Formula & Symmetry & System & Theory & Calculated VBM–CBM gap [eV] & measured \\
\hline
AlMo$_2$ & No. 164 & - & hybrid DFT (HSE06) & 0.0 & - \\
ilmenite-type zinc metastannate & No. 148 & +1.2% axial strain in the [0001] direction & hybrid DFT (HSE06) & 3.4 & unstrained ZnSnO3 (R-3): optical gap = 3.7 eV (at an unstated temperature, by optical absorption) \\
TiVSi & P4/nmm & -1% uniaxial strain along [100] & WC & 0.0 & - \\
Mo6GeSi & Pm-3 & - & rev-vdW-DF2 & 0.0 & - \\
Au2SiS3 & Cc & on the lattice of Au2GeS3 & evGW@r2SCAN & 2.0 & - \\
Ge$_2$O$_5$Zn & No. 15 & - & hybrid DFT (HSE06) & 3.9 & - \\
ordered Ga$_{0.625}$Al$_{0.375}$N & No. 156 & - & evGW0@PBEsol & 4.0 & - \\
stannite Cu2HgSiTe4 & I-42m & - & r2SCAN0 & 1.6 & - \\
CGe$_4$Si$_5$ & No. 119 & +2.4% [110]/[001] shear strain & DFT (r2SCAN) & 0.0 & - \\
MgCd4Hg3S8 & P3m1 & - & hybrid DFT (HSE06) & 1.3 & - \\
O$_4$S$_3$Y$_4$ & No. 38 & - & hybrid DFT (HSE06) & 3.1 & - \\
magnesium zirconate & No. 74 & - & optPBE-vdW & 3.1 & - \\